Calculated properties

formula & space group & case & functional & remark & result & lab value \\
\hline
alpha-NiS & - & +2% uniaxial strain parallel to [1-100] & PBEsol & - & electronic density of states near the Fermi level (within about 0.2 eV) 0.615 states/eV per atom; total energy per atom referenced to zero strain 1.125 meV atom⁻¹; σ_uniaxial (tensile > 0) 1.556 GPa & - \\
3C-SiC & No. 216 & -3% (110) biaxial strain & GFN1-xTB (tight binding) & - & V/N 10.8 Å^3/atom & unstrained SiC (F-43m): volume 10.35 Å³/atom (diffraction) \\
IrCoNi2Si4 & Pm & -1.5% biaxial strain in the (001) plane & PBE & - & electronic density of states near the Fermi level (within about 0.2 eV) 0.362 states/eV per atom; total energy per atom referenced to zero strain 5.682 meV atom⁻¹; mean biaxial stress (tension positive) -4.892 GPa & - \\
tetragonal CuO & No. 131 & +4.5% (100) biaxial strain & TPSS & - & electronic density of states near the Fermi level (within about 0.2 eV) 0.557 states/eV per atom; average electron speed at the Fermi level 3.002 10⁵ m/s & - \\
trigonal Ge₂Mn₂O₅ & No. 164 & - & vdW-DF & - & net magnetic moment μ 0.64 μ_B/atom & - \\
TiSiC2 & P63mc & - & PBE & - & ΔE_f -0.14 eV per atom & - \\
tetragonal ScYN₂ & No. 123 & - & r2SCAN & - & direction-averaged hole mass m_h (harmonic mean) 0.364 m0 & - \\
cubic SrTiO₃ & - & 1.5 GPa & rigid-ion Morse (force field) & - & V/N 12.0 Å^3/atom & SrTiO3 (Pm-3m) at ambient pressure: volume 11.91 Å³/atom (diffraction) \\
monoclinic ZrTiSiGe & No. 6 & +1.6% uniaxial deformation along [010], cell otherwise fixed & r2SCAN & - & electronic density of states near the Fermi level (within about 0.4 eV) 0.377 states/eV per atom & - \\
trigonal BiCl₃ & No. 162 & - & PBE+D3 & - & direction-averaged hole mass m_h (harmonic mean) 1.338 m0 & - \\
tetragonal Zr₂Ni & No. 140 & - & EAM (force field) & without LO-TO splitting & highest optical phonon frequency at Γ 263 cm-1 & - \\
alpha-Ti₃AlC₂ & - & -3% (0001) biaxial strain & r2SCAN & - & total energy per atom referenced to zero strain 32.51 meV atom⁻¹; mean biaxial stress (tension positive) -14.26 GPa & - \\